First-principles data

monoclinic PSe2 [C2]; DFT-LDA; mh* (harmonic average over directions) 1.342 mₑ
rhombohedral HgTi2C [R-3m]; PET-OMat-S (machine-learned potential); ΔEf -0.62 eV/atom
Cu2GeTe3 [Fdd2]; HSE06 hybrid DFT (remark: doubtful: it includes the strain energy of another functional's geometry); ΔEf -0.19 eV/atom [lab value: Cu2GeTe3 (phase not stated): formation enthalpy = -92 kJ/mol (298 K, EMF)]
cubic CsMnC3N3 [Fm-3m], [111] axis strained uniaxially by -1.5%; DFT (PBEsol); electronic density of states near the Fermi level (within about 0.4 eV) 0.232 states/eV per atom; spin polarization near the Fermi level -90.27 %; maximum local spin moment 1.443 μB; strain energy per atom 0.275 meV/atom; uniaxial normal stress (compression negative) -0.372 GPa
Hg2CuTi-type Mn2CoGe, biaxial ε∥ = -0.75%, (001) plane; PBEsol+SOC (remark: doubtful); electronic density of states near the Fermi level (within about 0.2 eV) 0.824 states/eV per atom; maximum local spin moment 2.632 μB; maximum absolute local orbital moment 0.026 μB
Hf2Ir5Mn [Amm2]; r2SCAN meta-GGA; electronic density of states near the Fermi level (within about 0.2 eV) 0.611 states/eV per atom; spin polarization near the Fermi level 9.45 %; maximum local spin moment 3.680 μB
hexagonal Zr3PtPdNiCd3 [P-62m]; TM; electronic density of states near the Fermi level (within about 0.4 eV) 0.775 states/eV per atom
orthorhombic HfRh [Pmma]; DFT (PBEsol); ΔEf -0.82 eV/atom [lab value: HfRh (Pm-3m): formation enthalpy = -191.6 kJ/mol (experimental value quoted from Topor and Kleppa)]
LaMnSbO6 [P312], at 9 GPa; LMBJ (remark: doubtful); mh* (harmonic average over directions) 3.362 mₑ
trigonal NbTi2O6 [P312]; PBEsol+DMFT; largest long-lived d-shell local moment in the paramagnetic state 0.405 μB; largest instantaneous d-shell moment m_inst 1.385 μB; quasi-particle mass in units of the bare band mass 1.470
monoclinic Y2ScAlN4 [C2/m]; mTASK; mh* (harmonic average over directions) 0.434 mₑ
orthorhombic In4AsSb3 [Pmm2]; r2SCAN meta-GGA; calculated E_gap 0.00 eV
trigonal Ba3FeSb2O6 [P-3m1]; PBEsol+SOC; electronic density of states near the Fermi level (within about 0.4 eV) 0.452 states/eV per atom; maximum local spin moment 3.557 μB; maximum absolute local orbital moment 0.194 μB
C2H4N2NiO4 [P21/c]; rVV10 (remark: not the ground state; doubtful); CBM effective mass 9.17 mₑ
monoclinic AsOFCl2 [P21/c], pressurized to 2 GPa; r2SCAN+D3(BJ); a-axis lattice constant 8.977 Å; lattice parameter b 5.536 Å; c-axis lattice parameter 8.865 Å; ρ_calc 3.062 g/cc; average nearest-neighbor distance 1.826 Å; shortest bond length from O to its first coordination sphere 1.618 Å
Rb2SrCaAsP [Pm], +3% uniaxial strain along [100], other dimensions held; DFT (PBEsol); mh* (harmonic average over directions) 1.058 mₑ; strain energy per atom 3.201 meV/atom; uniaxial normal stress (compression negative) 0.995 GPa
orthorhombic Mg2AlSbN4 [Pmn21], [001] axis strained uniaxially by +0.75%; DFT (PBEsol); CBM effective mass 0.22 mₑ
orthorhombic VRhCoPt [Pmmm]; r2SCAN meta-GGA (remark: doubtful: it includes the strain energy of another functional's geometry); ΔEf -0.37 eV/atom
rhombohedral CaSnO3 [R-3]; r2SCAN+rVV10; calculated E_gap 3.76 eV [lab value: band gap = 4.4 eV (powder, optical absorption)]
monoclinic C3H2F6O4S2 [P21]; HSE06+D3; a-axis lattice constant 5.333 Å; lattice parameter b 9.188 Å; c-axis lattice parameter 9.154 Å; ρ_calc 2.150 g/cc; average nearest-neighbor distance 1.317 Å; conventional unit-cell parameter β 105.2 ° [lab value: a = 5.429, b = 9.24, c = 9.298 Å (294 K, X-ray diffraction, on the paper's own axes)]
hexagonal Zr6WSb2 [P-62m]; DFT (PBEsol); elastic tensor component C33 162.3 GPa; elastic tensor component C44 74.39 GPa; Poisson's ratio (Voigt–Reuss–Hill average) 0.317; aggregate compressional wave velocity VP 4.742 km s⁻¹; speed of sound (shear waves, polycrystal) 2.454 km s⁻¹; Debye temperature derived from elastic moduli 294.5 K
TaPt [Pm-3m]; r2SCAN meta-GGA (remark: doubtful: two programs disagree under PBEsol); real refractive index (193 nm) 2.287; optical extinction coefficient at a wavelength of 193 nm 2.809
triclinic C18H14O2Se2 [P-1]; DFT-LDA; calculated E_gap 0.82 eV
hexagonal YNbN2 [P63/mmc]; HSE06 hybrid DFT; calculated E_gap 0.36 eV